cubic GeHfO3 (Pm-3m); PBEsol; density 7.458 g/cm³; mean distance to the nearest neighbour 2.195 Å; lattice constant a 4.053 Å; mean distance from the Hf site to its 6 nearest neighbours 2.027 Å
orthorhombic HfNbO4 (Cmmm); PBE; density 7.437 g/cm³; mean distance to the nearest neighbour 2.068 Å; lattice constant a 6.857 Å; lattice constant b 6.985 Å; lattice constant c 3.127 Å; shortest distance from Nb to another atom 2.047 Å
cubic Rb2TaCl6 (Fm-3m); PBE; density 3.419 g/cm³; mean distance to the nearest neighbour 2.694 Å; lattice constant a 10.31 Å; mean distance from the Ta site to its 6 nearest neighbours 2.420 Å [experimental value: a = 10.069 Å (cubic K2PtCl6-type, 300 K, powder XRD)]
rhombohedral KBe2BO3F2 (R32), initialized in the C2 phase; PBEsol; density 2.397 g/cm³; mean distance to the nearest neighbour 1.598 Å; lattice constant a 4.432 Å; lattice constant c 18.80 Å; shortest distance from Be to another atom 1.531 Å [experimental value: density 2.4 g/cm³ (single crystal), a = 4.427, c = 18.744 Å (diffraction)]
CsCl-type FeRh; PBE; density 9.682 g/cm³; mean distance to the nearest neighbour 2.605 Å; lattice constant a 3.008 Å; mean distance from the Fe site to its 8 nearest neighbours 2.605 Å [experimental value: a = 2.998 Å (cP2)]
trigonal ZrHf2S6 (P-3m1); rev-vdW-DF2; density 5.310 g/cm³; mean distance to the nearest neighbour 2.555 Å; lattice constant a 3.634 Å; lattice constant c 17.51 Å; mean distance from the Hf site to its 6 nearest neighbours 2.550 Å
cubic Sc3InN4 (Pm-3m), -1.6% isotropic strain within the (001) plane; PBE; density 5.425 g/cm³; mean distance to the nearest neighbour 2.249 Å; shortest distance from Sc to its first shell of neighbours 2.249 Å; longest distance from Sc to its first shell of neighbours 2.312 Å; strain normal to the (001) plane 1.144 %
trigonal YAuOTe (P3m1); PBE; density 7.604 g/cm³; mean distance to the nearest neighbour 2.428 Å; lattice constant a 4.055 Å; lattice constant c 6.586 Å; mean distance from the Au site to its first shell of neighbours 2.340 Å
GaInAl2O6 (P-3m1); PBEsol; density 5.415 g/cm³; mean distance to the nearest neighbour 1.915 Å; lattice constant a 3.163 Å; lattice constant c 11.84 Å; mean distance from the Ga site to its 6 nearest neighbours 2.063 Å
trigonal Li2PtC2 (P-3m1); PBE; density 5.681 g/cm³; mean distance to the nearest neighbour 1.822 Å; lattice constant a 3.886 Å; lattice constant c 5.208 Å; mean distance from the Li site to its 9 nearest neighbours 2.614 Å
Sc2MnSiN4 (P-6m2); PBEsol; density 4.178 g/cm³; mean distance to the nearest neighbour 1.968 Å; lattice constant a 3.519 Å; lattice constant c 8.484 Å; mean distance from the Mn site to its 3 nearest neighbours 2.032 Å
TiVCu3Cd3 (P4mm); PBEsol; density 8.384 g/cm³; mean distance to the nearest neighbour 2.596 Å; lattice constant a 4.306 Å; lattice constant c 6.693 Å; mean distance from the Cd site to its 13 nearest neighbours 2.937 Å